{"formula": "SiO2", "sg": "I-42d", "case": "Li substituting for Si, 12.5% Li", "xc": "r2SCANh", "remark": "doubtful: the k-mesh, or the interpolation on it, may be too coarse", "computed energy separation between the highest filled and lowest empty states [eV]": 0.360}
{"formula": "SnPb4Se5S", "sg": "C2/m", "xc": "HSE06", "near-Fermi-level density of states (DOS, window half-width ≈ 0.4 eV) [states/eV per atom]": 0.199}
{"formula": "In₂Ir₃Zr₂", "sg": "R3̄m, no. 166", "case": "neutral vacant iridium site (Vac_Ir) (11-fold site), 28-atom cell", "xc": "vdW-DF3-opt1", "near-Fermi-level density of states (DOS, window half-width ≈ 0.4 eV) [states/eV per atom]": 0.430}
{"formula": "InAl2P2As", "sg": "P63mc", "case": "Ge substituting for As, 1 in 8", "xc": "r2SCAN", "substitutional energy [eV]": 1.38}
{"formula": "RhCa₃Sr(001)", "sg": "P1̄, no. 2", "case": "14.1 Å film", "xc": "HSE06", "computed band gap [eV]": 0.00}
{"formula": "VP4", "sg": "C2/m", "case": "(001) surface, 14.6 Å film", "xc": "PBEsol", "near-Fermi-level density of states (DOS, window half-width ≈ 0.2 eV) [states/eV per atom]": 0.399}
{"formula": "NaRb₂P", "sg": "P6₃/mmc, no. 194", "case": "neutral vacant rubidium site (Vac_Rb), 32-atom cell, from the pure elements", "xc": "PBEsol", "defect formation energy [eV]": 0.88}
{"formula": "Sc₆SiAs₂Se₃", "sg": "C2/m, no. 12", "case": "neutral vacant arsenic site (Vac_As), 36-atom cell", "xc": "BEEF-vdW", "near-Fermi-level density of states (DOS, window half-width ≈ 0.4 eV) [states/eV per atom]": 0.408}
{"formula": "AlGaS₃", "sg": "Cmc2₁, no. 36", "case": "free-standing 2D crystal, 2 layers", "xc": "r2SCAN+D3(BJ)", "valence band maximum below the vacuum level [eV]": 6.85}
{"formula": "Pt₅Co(101̄0)", "sg": "P6̄2m, no. 189", "case": "4.1 Å film", "xc": "PBEsol+DMFT", "max. long-lived d moment (PM state) [μB]": 1.883, "largest instantaneous d-shell magnetic moment [μB]": 2.015}
{"formula": "PtRhGe(110)", "sg": "F4̄3m, no. 216", "case": "8.1 Å film", "xc": "PBEsol", "specific surface energy [J m⁻²]": 1.79}
{"formula": "Sr4Ag", "sg": "Pm-3m", "case": "neutral N interstitial, 35-atom cell", "xc": "r2SCAN", "near-Fermi-level density of states (DOS, window half-width ≈ 0.4 eV) [states/eV per atom]": 0.904}
{"formula": "PtSn₂S₆", "case": "neutral tin on the sulfur site (Sn_S) (next to 3 Sn) in a sheet, 27-atom cell", "xc": "HSE06", "remark": "doubtful", "electron affinity (EA) [eV]": 5.29}
{"formula": "Pd5CuGa6", "sg": "Cmmm", "case": "(010) surface, 13.0 Å film", "xc": "PBEsol", "near-Fermi-level density of states (DOS, window half-width ≈ 0.2 eV) [states/eV per atom]": 0.330}
{"formula": "CoNi5", "sg": "P4/mmm", "case": "(101) surface, 9.5 Å film", "xc": "r2SCAN", "specific surface energy [J m⁻²]": 2.48}
{"formula": "GaZnNO(010)", "sg": "Pmc2₁, no. 26", "case": "11.2 Å film", "xc": "LDA", "computed minimum direct band gap [eV]": 1.389}
{"formula": "Fe₂NbZrP₂", "sg": "Pmn2₁, no. 31", "xc": "MS0", "remark": "doubtful: it includes the strain energy of another functional's geometry", "E_form [eV/atom]": -0.86}
{"formula": "NiCo", "case": "thin film exposing the (001) face, about 8 Å thick ({10-11} on the underlying hexagonal axes), with Ir for the outermost Co", "xc": "HLE17", "workfunction [eV]": 5.83}
{"formula": "CaCuBi", "sg": "Pnma", "case": "(010) surface, 4.6 Å film", "xc": "PBEsol", "computed band gap [eV]": 0.00}
{"formula": "Mo₅Ta₂(101̄1)", "sg": "R3̄m, no. 166", "case": "11.4 Å film", "xc": "HSE06", "near-Fermi-level density of states (DOS, window half-width ≈ 0.2 eV) [states/eV per atom]": 0.595}
{"formula": "CoTi₃Hf₃Sb₂", "sg": "P6̄2m, no. 189", "xc": "PBEsol", "computed band gap [eV]": 0.00}
{"formula": "GaLa₃B", "sg": "C2/m, no. 12", "xc": "r2SCAN", "remark": "doubtful: a reported test of magnetic order or of stability may not show what is said of it", "cell parameter along the b axis [Å]": 4.822, "c-axis length [Å]": 6.994}
{"formula": "gallium orthotantalate (GaTaO₄)", "sg": "I4₁md, no. 109", "xc": "RS-DDH", "computed widest band gap in the vicinity of the Fermi level [eV]": 4.497, "computed energy separation between the highest filled and lowest empty states [eV]": 4.497, "experiment": "GaTaO4 (P2/c): band gap = 4.61 eV (powder, diffuse reflectance)"}
{"formula": "aluminium antimonide (AlSb)", "sg": "P4₂/mnm, no. 136", "case": "(001) slab, 10.9 Å film", "xc": "HISS+SOC", "computed band gap [eV]": 1.34, "experiment": "bulk AlSb (F-43m): band gap = 1.6 eV (300 K)"}